First-principles data

When Hf3SiO8 in Pmm2, #25 (cell parameters taken from Hf3TiO8) is calculated with BLYP (remark: doubtful), the directionally averaged hole effective mass (harmonic mean) is 1.206 m0. When LaYGeI2 in R3m, #160 ((0001) plane strained biaxially by +3%) is calculated with LDA, the calculated smallest valence-to-conduction band gap at the same k-point is 0.554 eV. When Sc2InGaO6 in R3, #146 ((11-20) plane strained biaxially by +2%) is calculated with GGA-PBEsol, the strain energy is 7.411 meV/atom and the avg. in-plane stress (+ = tension) is 5.122 GPa. We ran WC on CuAl2-type Zr2Ni ((001) plane strained biaxially by -1.6%) and found that its N(E) within ~0.2 eV of E_F is 1.044 states/eV per atom. We ran LDA on CdZnO2 in P-4m2, #115 (-1.5% strain applied along the [100] axis) and found that its strain energy is 0.700 meV/atom and its σ (uniaxial, tension positive) is -1.240 GPa. When HfMoN2 in P-6, #174 is calculated with GGA-PBE (remark: doubtful: it includes the strain energy of another functional's geometry), the E_form is -1.03 eV per atom. We ran revTPSS on iron monoboride in I41/amd, #141 (cell parameters taken from MoB) and found that its N(E) within ~0.2 eV of E_F is 0.576 states/eV per atom, its electron spin polarization in an energy window around E_F is -41.48 % and its maximum atom-resolved spin moment is 2.377 μB. As measured, unstrained FeB (Pnma) has an ordered moment of 1.1 μB (for Fe, 4 K, magnetisation). We ran GGA-PBE on LiAuCl2 in R-3m, #166 (cell parameters taken from LiAgCl2) and found that its directionally averaged hole effective mass (harmonic mean) is 0.992 m0.